{"formula": "alpha-Zn2V2O7", "xc": "HSE", "computed band gap Eg [eV]": 4.27}
{"formula": "lead bromide PbBr2", "sg": "R-3m", "xc": "HSE", "computed Eg (direct) [eV]": 3.414, "experiment": "PbBr2 (Pnma): band gap 4.23 eV (from exciton spectrum)"}
{"formula": "gold rhodium selenide AuRhSe2", "sg": "P63/mmc", "case": "shear strain of +4.5% between the [0001] and [11-20] directions", "xc": "GGA-PBEsol", "elastic strain energy [meV atom⁻¹]": 1.651, "tangential stress [GPa]": 0.549}
{"formula": "WC-type MoP", "case": "(11-20) biaxial strain, ε = -1%", "xc": "HSE", "cell volume per atom [Å3/atom]": 13.9, "experiment": "unstrained MoP (P-6m2): volume 14.35 Å³/atom (diffraction)"}
{"formula": "rutile TiO2", "sg": "P42/mnm", "xc": "MACE-MPA-0 (machine-learned potential)", "polycrystalline shear modulus in the Voigt-Reuss-Hill approximation [GPa]": 103.6, "Hill Young's modulus EH [GPa]": 264.8, "single-crystal elastic constant C11 [GPa]": 248.0, "single-crystal elastic constant C12 [GPa]": 166.8, "single-crystal elastic constant C13 [GPa]": 139.0, "single-crystal elastic constant C33 [GPa]": 436.9, "experiment": "shear modulus 113.6 GPa (rutile, 298 K), Young's modulus 293 GPa (rutile), C11 268 GPa (single crystal, 300 K), C12 177 GPa (rutile, 298 K), C13 149.6 GPa (rutile, single crystal, 298 K, adiabatic), C33 483.95 GPa (rutile, single crystal, 298 K)"}
{"formula": "bromoform (CHBr3)", "sg": "P63", "xc": "HSE06+D3(BJ)", "effective mass of electrons [m_0]": 1.28}
{"formula": "palladium silver selenide PdAg2Se", "sg": "Cmcm", "xc": "LDA", "N(E) within ~0.2 eV of EF [states/eV per atom]": 0.135}
{"formula": "Ba1 Bi1 O6 Sb1", "sg": "P312", "xc": "r²SCAN", "mass per unit volume [g/cm3]": 6.245, "average nearest-neighbour interatomic distance [angstrom]": 2.096, "lattice parameter a [angstrom]": 5.475, "length of lattice vector c [angstrom]": 5.778, "average of the 6 shortest interatomic distances from the Sb site [angstrom]": 2.003}